First-principles data

Formula, Symmetry, System, Theory, Remark, Result, experimental value
Ba2MgS2I2(100) surface, "I4/mmm, #139", 9.9 Å thick film, WC, -, valence band maximum below the vacuum level 4.79 eV, -
CaOBr, "C2/m, #12", -, DFT-r2SCAN, doubtful, effective mass of electrons 1.31 m₀, -
Ta2O5, Cmmm, "Se substituting for O (site 3 of 3), 5% Se", DFT-HSE06, -, theoretical widest DOS gap near the Fermi level EF 2.611 eV; theoretical E_LUMO − E_HOMO 2.611 eV, "undoped Ta2O5 (Amm2): band gap 4.0 eV (powder, diffuse reflectance)"
Mg2ZnN2(100) surface, "C2/m, #12", 4.6 Å thick film, BEEF-vdW, doubtful, E_vac − EF 4.21 eV, -
tetragonal strontium cobalt tungstate, -, -, r2SCAN+rVV10, not the ground state, net magnetic moment μ 0.30 μB/atom, -
orthorhombic copper germanium selenide, -, "Co_Cu defect, 10% Co substitution", PBEsol+DMFT, -, largest local d moment surviving at long times in the paramagnet 1.859 μ_B; maximum instantaneous local moment of a d shell 1.983 μ_B, -
Gd3GaO, "C222, #21", "Al_Ga defect, site fraction 1/6", DFT-r2SCAN, -, average DOS within approximately ±0.4 eV of the Fermi level 0.534 states/eV per atom; M_tot per cell 0.072 μ_B; maximum local spin moment 7.096 μ_B, -
KCdSbCl6, "P312, #149", -, DFT-PBEsol, without LO-TO splitting, top zone-centre optical mode 246 cm⁻¹, -
Ti5In2Sb(100) surface, "I4/mmm, #139", 10.4 Å thick film, WC, doubtful: it includes the strain energy of another functional's geometry, γ_surf 1.57 J/m², -
In4GaAs3N2, "C2/m, #12", -, PET-MAD-S 1.6 (machine-learned potential), -, formation energy 0.14 eV/atom, -
americium trichloride(0001) surface, "P63/m, #176", 6.2 Å thick film, DFT-PBEsol, -, mean NN distance 2.698 Å; slab thickness between the outermost nuclei 4.521 Å; minimum nearest-neighbour distance 2.652 Å, -
RhCo7, "P-6m2, #187", "Ir_Co defect (site 1 of 3), site fraction 1/21", DFT-PBEsol, -, length of lattice vector a 5.026 Å; lattice constant c 4.034 Å; average bond length at the dopant site (12 nearest neighbors) 2.534 Å; volumetric strain based on volume per atom 1.356 %, -
BeAg2SnSe4, I-4, -, r2SCAN+rVV10, -, "theoretical direct gap Eg,dir 0.845 eV", -
YRh4Si2, "P42/mnm, #136", "Ga_Si defect, site fraction 1/8", r2SCAN+SOC, -, average DOS within approximately ±0.4 eV of the Fermi level 0.619 states/eV per atom, -
Sr2MgAu, -, "(110)-oriented film, thickness ≈ 8 Å, indices referred to the ordered cell", DFT-HSE06, -, theoretical electronic band gap 0.00 eV, -
Rb2MgMnF6, "Fm-3m, #225", "In_Mg defect, site fraction 1/4", PBEsol+DMFT, -, largest local d moment surviving at long times in the paramagnet 4.925 μ_B; maximum instantaneous local moment of a d shell 4.932 μ_B, -